Computed values

According to DFT-PBE, tantalum pentoxide (Ta2O5) (space group No. 59) (+0.5% biaxial strain in the (100) plane) has a CBM effective mass of 0.45 m₀. According to DFT-PBEsol, potassium phosphide (K3P) (space group No. 194) (+5.4% shear strain between [1-100] and [0001]) has a theoretical electronic band gap of 0.19 eV. According to DFT (LDA), In5SbSe2Te7 (space group No. 156) (remark: doubtful: it includes the strain energy of another functional's geometry) has a heat of formation of -0.24 eV per atom. According to GFN1-xTB (tight binding), cubic boron phosphide (+2.4% biaxial strain in the (001) plane) has an E_strained − E_unstrained of 13.97 meV atom⁻¹ and a ⟨σ∥⟩ (tension positive) of 7.529 GPa. At the Stillinger-Weber (force field) level, Cd2HgS2Se (space group Cm) shows a volume of 25.9 A^3/atom. According to EAM (force field), Co3Ni4Cu (space group No. 156) (-1% biaxial strain in the (10-10) plane) has a volume of 11.0 A^3/atom. At the DFT-PBE level, CuInCl4 (space group No. 166) shows a CBM effective mass of 0.60 m₀. At the DFT-PBEsol level, Al4PAs2Sb (space group No. 121) (remark: doubtful) shows an εs of 12.0. According to DFT-PBEsol, FeCo2Ni (space group No. 123) has a net spin moment of 1.55 μB/atom. At the DFT-PBEsol level, Zr5HfCN5 (space group No. 156) (+3% uniaxial strain along [1-100], other dimensions held) shows an electronic density of states near the Fermi level (within about 0.4 eV) of 0.303 states/eV per atom, an E_strained − E_unstrained of 14.52 meV atom⁻¹ and a longitudinal stress in uniaxial tension (+) or compression (−) of 13.09 GPa. According to DFT-PBE, LaPb2TaO6 (space group C2/m) (-3% biaxial strain in the (001) plane) has a CBM effective mass of 0.37 m₀. At the DFT (r2SCAN) level, HfNbN2 (space group No. 123) shows a volume of 11.2 A^3/atom. According to MACE-MPA-0 (machine-learned potential), AgCuO (space group Cmme) (remark: doubtful: it relaxed to a cell whose proportions differ from the given one's by over 8%) has a heat of formation of -0.35 eV per atom. At the DFT-PBEsol level, In3NP2 (space group No. 156) shows a heat of formation of 0.01 eV per atom. According to PBE+D3(BJ), antimony trioxide (Sb2O3) (space group No. 132) (remark: doubtful) has an electronic density of states near the Fermi level (within about 0.2 eV) of 0.087 states/eV per atom. According to DFT-PBE, B1 hafnium nitride has a volume of 11.8 A^3/atom. Experimentally, HfN (Fm-3m) has a volume of 11.53 Å³/atom (diffraction). At the DFT-PBE level, TiPd2Zn (space group No. 123) shows a volume of 15.3 A^3/atom. According to DFT-PBE, HfTiNbN3 (space group No. 107) (+0.5% uniaxial strain along [110]) has a theoretical electronic band gap of 0.00 eV. According to vdW-DF, MgZn2O3 (space group No. 44) (-1% uniaxial strain along [010]) has a CBM effective mass of 0.25 m₀. According to DFT (LDA), KLaZr2O6 (space group No. 123) has a volume of 13.4 A^3/atom. According to MACE-MPA-0 (machine-learned potential), marcasite-type RuAs2 (space group Pnnm) has a volume of 17.1 A^3/atom. When it is measured, the volume is 16.61 Å³/atom (diffraction). According to DFT-PBE, K3NaHg8 (space group P3m1) has an electronic density of states near the Fermi level (within about 0.4 eV) of 0.431 states/eV per atom. According to PET-MAD-S 1.6 (machine-learned potential), Si7C4Ge3 (space group No. 160) (-1.5% biaxial strain in the (0001) plane) has a volume of 13.9 A^3/atom. According to DFT-PBEsol, a sheet of BiSb3Se6 (+2.25% biaxial strain in its plane) has a mean distance to the closest neighbouring atom of 2.810 angstrom, an out-of-plane distance between the outermost atoms of 6.742 angstrom, a shortest Sb–neighbor distance in the first coordination shell of 2.716 angstrom and a distance from Sb to its farthest first-shell neighbor of 3.087 angstrom. According to hybrid DFT (HSE06), TiGe (space group No. 216) has a theoretical electronic band gap of 0.70 eV. At the DFT-PBE level, barium iron tantalate (Ba2FeTaO6) (space group No. 123) (+1.5% biaxial strain in the (001) plane) (remark: not the ground state) shows a length of lattice vector a of 4.087 angstrom, a unit cell dimension c of 8.361 angstrom, a density of 7.224 g cm⁻³, a mean distance to the closest neighbouring atom of 2.170 angstrom, a shortest Ta–neighbor distance in the first coordination shell of 1.969 angstrom and a distance from Ta to its farthest first-shell neighbor of 2.043 angstrom. At the SCAN level, a sheet of PdNb2S6 shows an electron work function of 5.71 eV. According to DFT (LDA), Al4TeSe2S (space group R3m) (remark: without LO-TO splitting) has a top zone-centre optical mode of 462 cm-1. At the DFT-PBEsol level, Hf3AuZn2 (space group No. 164) (+3% uniaxial strain along [0001], other dimensions held) shows an electronic density of states near the Fermi level (within about 0.2 eV) of 0.924 states/eV per atom, an E_strained − E_unstrained of 8.258 meV atom⁻¹ and a longitudinal stress in uniaxial tension (+) or compression (−) of 5.285 GPa. At the PET-OMAD-S (machine-learned potential) level, sodium hexafluoroarsenate (NaAsF6) (space group No. 225) (on the lattice of NaSbF6) shows a shear modulus (VRH average) of 5.39 GPa, a VRH-averaged elastic modulus E of 13.74 GPa, a single-crystal elastic constant C11 of 20.46 GPa, a single-crystal elastic constant C12 of 4.94 GPa, a single-crystal elastic constant C44 of 4.21 GPa and a Poisson's ratio from the Hill-averaged bulk and shear moduli of 0.274. According to DFT (r2SCAN), TaNbO5 (space group No. 10) (+1% biaxial strain in the (100) plane) has a theoretical electronic band gap of 2.18 eV. At the MACE-MPA-0 (machine-learned potential) level, Y4P2O3 (space group P-6m2) shows a lowest optical-branch frequency at the BZ center (negative for an imaginary mode) of -26.44 cm-1.